Calculated properties

Q: What does r2SCAN+rVV10 give for Ag8Cd3AuGe4Te12Se4 (No. 8)?
A: The E_form is -0.2 eV atom⁻¹.

Q: What does r2SCAN give for β-BiFeO3?
A: The E_form is -1.5 eV atom⁻¹.

Q: What does r2SCAN give for ordered Hf0.5Zr0.5O2 (No. 2)?
A: The E_form is -3.8 eV atom⁻¹.

Task: estimate the r2SCAN result for SrCa26(O2)27 (No. 139).
Answer: E_form -2.1 eV atom⁻¹

Task: estimate the r2SCAN+rVV10 result for Hf6Zr3N (No. 166).
Answer: E_form -0.4 eV atom⁻¹

Task: estimate the PBEsol result for Ba2ZnTeO6 (Fm-3m).
Answer: E_form -2.1 eV atom⁻¹

Task: estimate the r2SCAN result for K2MoO4 (C2/m).
Answer: E_form -2.3 eV atom⁻¹
Measurements on it find a formation enthalpy of -1499 kJ/mol (monoclinic).

Q: What does r2SCAN+rVV10 give for RbZnScS3 (No. 63)?
A: The E_form is -1.7 eV atom⁻¹.

Task: estimate the r2SCANh result for Cu8In7SbSe8S8 (No. 1) (spin-unpolarized).
Answer: E_form -0.6 eV atom⁻¹

Q: What does r2SCAN+rVV10 give for rock-salt ScBi (Fm-3m)?
A: The E_form is -0.9 eV atom⁻¹.

Task: estimate the r2SCAN result for Y24Al7OsO48 (No. 8).
Answer: E_form -3.6 eV atom⁻¹

Q: What does r2SCAN give for ordered Li2Mg0.5Hg0.5 (No. 11)?
A: The E_form is -0.2 eV atom⁻¹.

Task: estimate the HSE06 result for K3Zn2F7 (I4/mmm).
Answer: E_form -2.7 eV atom⁻¹

Q: What does HSE06+D3 give for Na2SrSnSe4 (No. 121)?
A: The E_form is -1.3 eV atom⁻¹.

Q: What does r2SCAN give for MgIn2N2 (R-3m)?
A: The E_form is -0.3 eV atom⁻¹.

Q: What does r2SCAN give for Sm2Pd5Cu5 (Cmmm)?
A: The E_form is -0.5 eV atom⁻¹.

Task: estimate the HSEsol result for Sr3Ga2O6 (No. 161).
Answer: E_form -2.6 eV atom⁻¹

Task: estimate the r2SCAN result for LaAu4Cd2 (No. 139).
Answer: E_form -0.6 eV atom⁻¹

Q: What does r2SCAN give for triclinic WO3 (No. 2)?
A: The E_form is -2.3 eV atom⁻¹.
In experiments on it, the formation enthalpy is -2.18 eV/atom (triclinic).

Task: estimate the r2SCAN result for YAu3Ga (No. 62).
Answer: E_form -0.6 eV atom⁻¹

Q: What does r2SCAN+rVV10 give for orthorhombic PtSi?
A: The E_form is -0.7 eV atom⁻¹.
Experiment gives it a formation enthalpy of -120 kJ/mol (298.15 K).

Task: estimate the r2SCAN+rVV10 result for Li2ZnGe3 (No. 156).
Answer: E_form -0.2 eV atom⁻¹

Q: What does r2SCAN+U give for MgNi7Ge12O32 (No. 8)?
A: The E_form is -1.7 eV atom⁻¹.

Task: estimate the r2SCANh result for CdAsP (No. 33).
Answer: E_form -0.2 eV atom⁻¹

Q: What does r2SCAN+U+rVV10 give for hausmannite (Mn3O4)?
A: The E_form is -2.1 eV atom⁻¹.
When it is measured, the formation enthalpy is -1387 kJ/mol (298 K).

Task: estimate the r2SCAN result for Y8Cl (P-3m1) (no spin).
Answer: E_form -0.3 eV atom⁻¹

Task: estimate the r2SCAN result for NdNi2Bi2 (No. 129).
Answer: E_form -0.4 eV atom⁻¹

Task: estimate the r2SCAN result for NbSiAs (No. 129).
Answer: E_form -0.6 eV atom⁻¹

Q: What does r2SCAN give for TmAlSi (Cmcm)?
A: The E_form is -0.7 eV atom⁻¹.

Q: What does r2SCAN give for Ta24W7Cu (No. 225)?
A: The E_form is 0.0 eV atom⁻¹.

Task: estimate the r2SCAN result for Nd2PtO4 (I4/mmm).
Answer: E_form -2.7 eV atom⁻¹

Q: What does r2SCAN give for Nd2SnTe (No. 141)?
A: The E_form is -1.4 eV atom⁻¹.